DFT results

PBEsol run on TaW2N3 (P-6m2) finished: cell volume per atom = 10.3 Å3/atom
PBEsol+D3 run on 2H-AlCuO2 (P63/mmc, no. 194), -1.2% biaxial strain in the (0001) plane finished: strain energy = 3.320 meV atom⁻¹, average in-plane stress (σxx + σyy)/2 (tensile > 0) = -4.765 GPa
HSE06 run on MnO2 (P42nm, no. 102) finished: net spin moment = 0.00 μB/atom
PBE run on Sb2RuFeO6 (R3, no. 146) finished: density ρ = 6.333 g/cm3, mean NN distance = 2.027 Å, unit-cell parameter a = 5.639 Å, c = 14.18 Å, mean bond length between the Sb site and its 6 nearest neighbours = 2.356 Å
PBEsol run on WVC2 (Pmm2, no. 25), -4.5% biaxial strain in the (001) plane, other dimensions held finished: density of electronic states g(E) within roughly 0.2 eV on either side of the Fermi level = 0.605 states/eV per atom, average band velocity magnitude at EF = 3.430 10⁵ m/s, strain energy = 121.5 meV atom⁻¹, average in-plane stress (σxx + σyy)/2 (tensile > 0) = -49.50 GPa
PBEsol+D3(BJ) run on GaTlSSe, 2D sheet (remark: doubtful) finished: electron affinity (EA) = 5.15 eV
WC run on In2GaAlAs4 (Cm) finished: calculated Eg = 0.22 eV
PBE run on ordered Hf0.5Zr0.5N (Pmmn, no. 59), -1% biaxial strain in the (001) plane finished: calculated Eg = 0.00 eV
EAM (force field) run on AlPt2Co (R3m, no. 160) finished: elastic stiffness coefficient c44 = 53.54 GPa, Hill-averaged Poisson ratio = 0.362, longitudinal sound speed in the polycrystalline material = 4.495 km s⁻¹, transverse sound velocity vt of the polycrystalline aggregate = 2.091 km s⁻¹, Debye temperature derived from elastic moduli = 289.2 K
MACE-MPA-0 (machine-learned potential) run on SmHfSi (I4/mmm) finished: elastic stiffness coefficient c44 = 37.74 GPa
LDA run on GaB2N2P (P3m1, no. 156) (remark: doubtful: it includes the strain energy of another functional's geometry) finished: enthalpy of formation = -0.81 eV per atom
LDA run on BiTlS2 (R-3m, no. 166), -3.6% uniaxial strain along [11-20], other dimensions held (remark: without LO-TO splitting) finished: highest-frequency Γ mode without LO–TO splitting = 252 1/cm
WC run on SnIn2Pd9 (P-3m1, no. 164) finished: enthalpy of formation = -0.47 eV per atom
PBE run on Co4La11Ge6 (C2/m, no. 12) finished: enthalpy of formation = -0.59 eV per atom
PBE+D3(BJ) run on ordered MoS1.5Se0.5 (P3m1, no. 156), +1% uniaxial strain along [1-100] finished: strain energy = 1.046 meV atom⁻¹, applied uniaxial stress (σ > 0 for tension) = 2.015 GPa
PBE0@PBE run on GeBiSbTe4 (Cm, no. 8) (remark: doubtful: the step to a band edge, which was taken from another method's bands, may not hold here) finished: calculated Eg = 0.80 eV [experimental value: GeBiSbTe4 (trigonal, R-3m): band gap 0.2 eV]
HSE06 run on SnTiSr2O6 (I4/m, no. 87), +1.6% uniaxial strain along [001] (remark: doubtful: the step to a band edge, which was taken from another method's bands, may not hold here) finished: calculated Eg = 4.64 eV
PBE+U run on NiPbBO4 (Ccc2, no. 37) finished: enthalpy of formation = -1.74 eV per atom
r2SCAN run on HfS3, sheet finished: ionization potential = 6.24 eV
MACE-MPA-0 (machine-learned potential) run on VW4C5 (P-6m2) finished: cell volume per atom = 10.1 Å3/atom
PET-MAD-S 1.6 (machine-learned potential) run on GaInO3 (R3c, no. 161), +0.8% biaxial strain in the (0001) plane finished: strain energy = 1.813 meV atom⁻¹, average in-plane stress (σxx + σyy)/2 (tensile > 0) = 3.290 GPa
PBEsol run on Ga3PAs2 (Cc, no. 9), +0.75% biaxial strain in the (010) plane finished: cell volume per atom = 22.0 Å3/atom
HSE06@PBE run on ordered Cd0.5Hg0.5S (R3m, no. 160), +2.4% biaxial strain in the (0001) plane finished: calculated Eg = 0.75 eV
r2SCAN run on CsCl-type AlCo finished: elastic stiffness coefficient c44 = 163.2 GPa, Hill-averaged Poisson ratio = 0.226, longitudinal sound speed in the polycrystalline material = 7.710 km s⁻¹, transverse sound velocity vt of the polycrystalline aggregate = 4.590 km s⁻¹, Debye temperature derived from elastic moduli = 675.2 K [experimental value: Debye temperature 630 K (calorimetric, adiabatic low-temperature calorimetry)]
PBEsol run on SnGaAu4 (R3, no. 146) finished: enthalpy of formation = -0.06 eV per atom
MACE-MPA-0 (machine-learned potential) run on NdAuAl (P63/mmc) finished: bulk modulus K = 71 GPa
rSCAN run on TiZrPb2S6 (Amm2, no. 38) (remark: doubtful: it includes the strain energy of another functional's geometry) finished: enthalpy of formation = -1.12 eV per atom
PBEsol run on Sn2NiCu3Ag2 (Pm, no. 6), +3% uniaxial strain along [001] finished: density of electronic states g(E) within roughly 0.2 eV on either side of the Fermi level = 0.359 states/eV per atom, strain energy = 4.014 meV atom⁻¹, applied uniaxial stress (σ > 0 for tension) = 2.677 GPa
rVV10 run on hexagonal GeSb4Te7 (P-3m1, no. 164), -2.4% biaxial strain in the (0001) plane, other dimensions held finished: mean NN distance = 3.036 Å, distance from antimony to the closest atom in its first coordination shell = 3.024 Å, distance from antimony to the furthest atom in its first coordination sphere = 3.206 Å
LDA run on calcite-type GaBO3, +1% biaxial strain in the (10-10) plane (remark: doubtful) finished: hole conductivity effective mass (directional harmonic mean) = 1.429 mₑ
PET-OMat-S (machine-learned potential) run on NbTa2Ge6 (C222, no. 21), +3% biaxial strain in the (010) plane, other dimensions held finished: strain energy = 32.23 meV atom⁻¹, average in-plane stress (σxx + σyy)/2 (tensile > 0) = 9.700 GPa
GFN1-xTB (tight binding) run on ordered In0.5Al0.5P (P-4m2, no. 115) finished: softest optical mode frequency at q = 0 (negative if unstable) = 67.51 1/cm